| Formula | Space group | System | Theory | Remark | Average electron effective mass [mₑ] | measured |
|---|---|---|---|---|---|---|
| PbGe₃Se₂Te₂ | Fmm2 | - | HSE06 | - | 0.20 | - |
| InSc₂LuN₄ | P2/m | - | PBEsol | - | 0.23 | - |
| CsIBr₆ | P1̄ | - | PBEsol | doubtful | 0.72 | - |
| PbCs₂Te₂ | Ibam | (001)-plane biaxial strain: +1.2% | PBEsol | doubtful | 1.36 | - |
| HgPb₅SeTe₅ | P3m1 | - | r²SCAN | doubtful | 0.28 | - |
| PtZrS₄ | P2/m | uniaxial [001] strain of +0.5% | rSCAN | - | 0.45 | - |
| NbScMg₂O₆ | Fm3̄m | - | r²SCAN | - | 0.32 | - |
| bismuth niobate (BiNbO₄) | I4₁/a | - | PBEsol | - | 0.96 | - |
| octafluoronaphthalene (C₁₀F₈) | - | uniaxial [010] strain of +0.8% | r2SCAN+D3(BJ) | doubtful | 7.87 | - |
| alpha-gallium oxide | - | (101̄0)-plane biaxial strain: -2.4% | PBEsol | - | 0.24 | Ga2O3 (alpha (corundum, rhombohedral), R-3c): electron mass 0.316 m_e (film, along c, infrared ellipsometry) |
| Mg₅SrTe₆ | C2/m | - | r²SCAN | - | 0.30 | - |
| GeSi₅ | C222 | - | HSE06 | - | 0.34 | - |
| Cs2PbCl5Br | I4mm | - | r²SCAN | - | 0.48 | - |
| KCsO₂ | C2/c | - | HLE17 | - | 1.01 | - |
| YSCl | Pmmn | - | r2SCAN+D3(BJ) | doubtful | 0.74 | - |
| Lu₂Sr₂O₅ | P4/mmm | - | HISS | - | 0.39 | - |